Calculated properties

alpha-HAlO2 (110) surface, 6.9 Å film
functional: HSE06
calculated E_gap: 4.8 eV

B2 AuMg (110) surface, 13.8 Å film
functional: PBE+D3(BJ)
calculated E_gap: 0.0 eV

ordered Sn0.2Ge1.2Si1.6Pb [Pm]
functional: PBEsol
calculated E_gap: 0.0 eV

silica [I41/amd]
functional: PBE
calculated E_gap: 6.1 eV
lab value: SiO2 (P3221): optical gap = 9.65 eV (low-loss EELS onset)

K3NaTeSeO6 [P3]
functional: HSE06@PBE
calculated E_gap: 5.2 eV

GeBi2SeTe3 [R3m], 2D slab, 1 layer
functional: HSE06
remark: doubtful: the step to a band edge, which was taken from another method's bands, may not hold here
calculated E_gap: 0.4 eV

Si2AsP, sheet
functional: HSEsol
calculated E_gap: 2.3 eV

zinc-blende copper(I) chloride
functional: PBE
calculated E_gap: 0.5 eV
lab value: band gap = 3.4 eV (direct)

In2SeS, sheet
functional: RPBE
calculated E_gap: 1.4 eV

hafnium silicate [Cmmm]
functional: r2SCANh
calculated E_gap: 3.3 eV
lab value: HfSiO4 (amorphous): band gap = 6.0 eV

BaCa2As2 [Cmc21]
functional: HSE06@PBE
calculated E_gap: 1.4 eV

vanadium dioxide (010) surface [Pnma], 3.8 Å film
functional: PBEsol
calculated E_gap: 0.0 eV
lab value: bulk VO2 (monoclinic M1, P21/c): band gap = 0.6 eV

SnSiS4 [P-4m2]
functional: PBE0
calculated E_gap: 3.1 eV

MnCoF4 [Cmmm]
functional: PBEsol
remark: not the ground state
calculated E_gap: 0.0 eV

ordered Mg0.875Cd0.125S0.5Te0.25Se0.25 [Pm]
functional: PBEsol
calculated E_gap: 1.6 eV

Zr3WCoRuSi3 [Pm]
functional: PW91
calculated E_gap: 0.0 eV

ordered Sb2Se1.5Te1.5 [C2/m]
functional: PBE+D3
calculated E_gap: 0.0 eV
lab value: Sb2Se1.5Te1.5 (alloy): optical gap = 0.09 eV (optical properties)

Ti5NbN6 (100) surface [C2/m], 6.4 Å film
functional: PBEsol
calculated E_gap: 0.0 eV

GaAlNAs [P3m1]
functional: r2SCAN
calculated E_gap: 0.0 eV

dhcp silver (0001) surface, 7.0 Å film
functional: WC
calculated E_gap: 0.0 eV
lab value: bulk Ag (Fm-3m): band gap = 0 eV (a metal, no gap)

GaB3As4 [P-43m]
functional: GW (G0W0@PBE)
calculated E_gap: 1.0 eV

H-phase Ti2AlN (11-20) surface, 6.0 Å film
functional: r2SCAN
calculated E_gap: 0.0 eV
lab value: bulk Ti2AlN (MAX phase, P63/mmc): band gap = 0 eV (a metal, no gap)

OsSbS [P21/c]
functional: HSE06
calculated E_gap: 1.9 eV
lab value: band gap = 1.2 eV (thermal gap, from data above 700 K, resistivity vs temperature)

MgS [P63mc], (10-10) surface, 6.9 Å film
functional: PBE0@PBE
calculated E_gap: 4.8 eV